Computed values

| Compound | Symmetry | System | Theory | Volume [Å^3/atom] | experimental value |
|---|---|---|---|---|---|
| Ca10CuAg | I4/mmm | +2.4% biaxial strain in the (110) plane | HSE06 | 39 | - |
| trigonal KRbSnCl$_6$ | P3m1, trigonal | - | HSE06 | 31 | - |
| tetragonal Sr$_2$PdAgN | P4/mmm, tetragonal | - | mBEEF | 23 | - |
| monoclinic RhCu$_2$ | C2/m, monoclinic | - | LDA | 12 | - |
| Mg2C | Fm-3m | +1.5% biaxial strain in the (001) plane | PBEsol | 14 | - |
| Cs2Li3I5 | C2/m | - | PBEsol | 37 | - |
| trigonal Sc$_2$Hf$_3$N$_4$ | P$\bar{3}$m1, trigonal | - | BEEF-vdW | 13 | - |
| Mg2NH | R-3m | - | PET-OMat-S (machine-learned potential) | 11 | - |
| hexagonal LaAlSi | P$\bar{6}$m2, hexagonal | - | HSE06 | 23 | - |
| cubic Cs$_2$RbWCl$_6$ | Fm$\bar{3}$m, cubic | - | PET-MAD-S 1.6 (machine-learned potential) | 33 | - |
| Sc2AlN3 | I4/mmm | +0.75% uniaxial strain along [001] | r2SCAN | 11 | - |
| orthorhombic Sr$_2$AuSb | Amm2, orthorhombic | - | PET-OMAD-S (machine-learned potential) | 31 | - |
| chalcopyrite AgInS$_2$ | - | - | r2SCAN | 25 | volume = 24.16 Å³/atom (diffraction) |
| monoclinic PSI | C2/m, monoclinic | - | rVV10 | 27 | - |
| hexagonal Ti$_3$Ni$_2$Ag$_3$ | P$\bar{6}$2m, hexagonal | - | optPBE-vdW | 16 | - |
| trigonal PbCdSnS$_3$ | P3m1, trigonal | (0001) biaxial strain, ε = +0.75% | LDA | 22 | - |
| cubic YNi$_4$In | F$\bar{4}$3m, cubic | - | SCAN+rVV10 | 14 | - |
| chalcopyrite CdGeAs$_2$ | - | - | LDA | 24 | - |
| Sr4SnTe5 | I4/mmm | -1.5% uniaxial strain along [001] | WC | 35 | - |
| monoclinic Ca$_2$LaTaO$_6$ | C2/m, monoclinic | - | r2SCAN | 14 | - |
| monoclinic BiInS$_3$ | P2$_1$/m, monoclinic | - | LDA | 24 | - |
| monoclinic CsKCd$_2$SPo$_2$ | Cm, monoclinic | - | rev-vdW-DF2 | 38 | - |
| monoclinic YAlTe$_3$ | P2$_1$/m, monoclinic | - | LDA | 33 | - |
| trigonal LiInTe$_2$ | P$\bar{3}$m1, trigonal | pressure: 6 GPa | LDA | 23 | - |